Q: What does DFT-r2SCAN give for a neutral Zn vacancy (next to 8 Sc and 6 Zn) in Sc4Zn3Si (space group R-3m) (32-atom cell, from the pure elements)?
A: The E_form is 2.05 eV.

Task: estimate the DFT-HSE06 result for a neutral Se vacancy (site 1 of 3) in Cd3Zn4S4Se3 (space group R3m) (42-atom cell).
Answer: mean radial displacement of the defect's first coordination shell (positive outward) -0.123 angstrom and maximum displacement of a host atom from its unrelaxed position 0.800 angstrom

Q: What does DFT-PBEsol give for Ta₂Mo₅ (space group R-3m, #166)?
A: The heat of formation is -0.15 eV per atom.

Q: What does DFT-HSE06 give for a film with its surfaces parallel to the (110) planes of ScAuAg (about 7 Å thick, with Cd for the outermost Ag)?
A: The workfunction is 4.30 eV.

Task: estimate the PBEsol+DMFT result for the Ti_Ge defect in GeAs₂Te₄ (space group R-3m, #166) (1 in 4).
Answer: highest long-lived on-site d-electron moment in the paramagnetic (PM) phase 2.041 μ_B and max. instantaneous d moment 2.394 μ_B

Q: What does DFT-HSE06 give for the V_Cr× defect in CrAl₇ (space group Fm-3m, #225) (32-atom cell, Al-rich) (remark: doubtful: it includes the strain energy of another functional's geometry)?
A: The E_form is 0.49 eV.

Q: What does DFT-PBEsol give for SrCa3MgIn3 (space group R3m)?
A: The heat of formation is -0.41 eV per atom.

Task: estimate the vdW-DF2 result for a film with its surfaces parallel to the (0001) planes of V (about 11 Å thick).
Answer: electronic density of states near the Fermi level (within about 0.2 eV) 1.510 states/eV per atom

Task: estimate the HSE12 result for BaFe2Si2 (space group I4/mmm).
Answer: electronic density of states near the Fermi level (within about 0.2 eV) 0.331 states/eV per atom

Task: estimate the DFT-r2SCAN result for the Se_Ni defect in 2H-BaNiO₃ (space group P6₃/mmc, #194) (1 in 6).
Answer: total magnetization of the cell 2 μ_B and largest on-site spin moment 0.802 μ_B

Task: estimate the rVV10 result for a 2D slab of Cu₂SnCl₆ (space group R3, #146) (4 layers) (remark: doubtful).
Answer: ionization energy 6.09 eV

Task: estimate the DFT-r2SCAN result for As substituting for Sb (4-fold site) in Ba2Cu4GeSb3 (space group C222) (1 in 9).
Answer: a-axis lattice constant 6.483 angstrom, unit-cell parameter b 6.484 angstrom, unit-cell edge length c 10.65 angstrom, avg. dopant–NN distance (4 neighbors) 2.506 angstrom and ΔV/V (per-atom volumes) -1.319 %

Q: What does optPBE-vdW give for Sr2Ni2GeSi (space group P4mm)?
A: The electronic density of states near the Fermi level (within about 0.4 eV) is 0.751 states/eV per atom.

Task: estimate the DFT-r2SCAN result for Bi substituting for Te (site 2 of 2) in Ge7S2Se3Te2 (space group Cm) (1 in 6).
Answer: substitutional energy 0.86 eV

Q: What does TASK give for a 2D slab of Al₂Se₅ (space group C2/m, #12) (1 layer)?
A: The directionally averaged hole effective mass (harmonic mean) is 1.293 m₀.

Q: What does PET-OMat-S (machine-learned potential) give for Ti₄TaAl₅ (110) (space group P2/m, #10) (5.2 Å film)?
A: The E_surf is 1.96 J/m^2.

Q: What does GW (G0W0 from r2SCAN) give for CaAl₂Se₄ (space group I422, #97)?
A: The calculated min. direct gap is 4.408 eV.

Q: What does DFT-PBEsol give for the S_C defect (next to 2 Hf and 4 Ta) in HfTa₄C₅ (space group I4/m, #87) (1 in 15)?
A: The electronic density of states near the Fermi level (within about 0.4 eV) is 0.320 states/eV per atom.

Q: What does DFT-PBEsol give for MgYPt₂ (110) (space group Fm-3m, #225) (7.0 Å film) (remark: doubtful)?
A: The workfunction is 3.76 eV.

Q: What does DFT-r2SCAN give for the Nb_W× defect (next to 4 Nb and 4 W) in Nb₃W₄ (space group R-3m, #166) (28-atom cell)?
A: The mean radial displacement of the defect's first coordination shell (positive outward) is 0.018 angstrom and the maximum displacement of a host atom from its unrelaxed position is 0.024 angstrom.

Q: What does PET-OMAD-S (machine-learned potential) give for HfRuSi (100) (space group Pnma, #62) (9.5 Å film)?
A: The E_surf is 2.63 J/m^2.

Task: estimate the DFT-HSE06 result for Zr₄CuAs (101) (space group P4/mcc, #124) (4.1 Å film) (remark: doubtful: it includes the strain energy of another functional's geometry).
Answer: E_surf 1.64 J/m^2

Q: What does HSE06+D3(BJ) give for Hf₃S₂SeTe₃ (space group Cm, #8) (remark: doubtful: it includes the strain energy of another functional's geometry)?
A: The heat of formation is -1.34 eV per atom.

Q: What does DFT-HSE06 give for β-Y₂Si₂O₇ (space group C2/m, #12)?
A: The a-axis lattice constant is 6.863 angstrom, the unit-cell parameter b is 8.997 angstrom, the unit-cell edge length c is 4.737 angstrom and the angle between the a and c axes of the conventional cell is 101.9 deg.
In experiments on it, a = 6.873, b = 8.97, c = 4.718 Å (298 K, on the paper's own axes).

Q: What does DFT-r2SCAN give for Ca2Ta25C27 (space group R-3m) (far pair)?
A: The closest separation of the Ca atom pair is 5.497 angstrom.

Q: What does DFT-HSE06 give for the Ag_Au defect in HfZr₂PtAu₂Al₃ (space group Amm2, #38) (25% Ag)?
A: The electronic density of states near the Fermi level (within about 0.4 eV) is 0.307 states/eV per atom.

Q: What does DFT-r2SCAN give for W substituting for Hf (14-fold site) in Hf4NiGe4 (space group C2/m) (1 in 12)?
A: The electronic density of states near the Fermi level (within about 0.4 eV) is 0.396 states/eV per atom.

Task: estimate the HSE03 result for Sc₂NbZn (space group P4/mmm, #123).
Answer: electronic density of states near the Fermi level (within about 0.2 eV) 0.614 states/eV per atom and Fermi velocity averaged over the Fermi surface 3.964 10⁵ m/s

Q: What does DFT-HSE06 give for the (100) surface of In2S3 (space group Imm2) (11.8 Å film)?
A: The average nearest-neighbour interatomic distance is 2.412 angstrom, the distance between the top and bottom atomic planes of the slab is 12.14 angstrom and the smallest interatomic separation is 2.370 angstrom.

Task: estimate the DFT-r2SCAN result for a neutral Al vacancy (8-fold site) in RuNi4Al5 (space group P4/m) (30-atom cell, from the pure elements).
Answer: E_form 2.78 eV

Task: estimate the DFT-r2SCAN result for the Fe_Se× defect in Rb₂FeSe₂O₆ (space group R-3m, #166) (44-atom cell, from the pure elements).
Answer: E_form -0.78 eV

Q: What does SG4 give for the F_H defect in a sheet of LuHCl (1 in 8)?
A: The calculated max. energy gap near EF is 2.444 eV and the calculated E_LUMO − E_HOMO is 0.000 eV.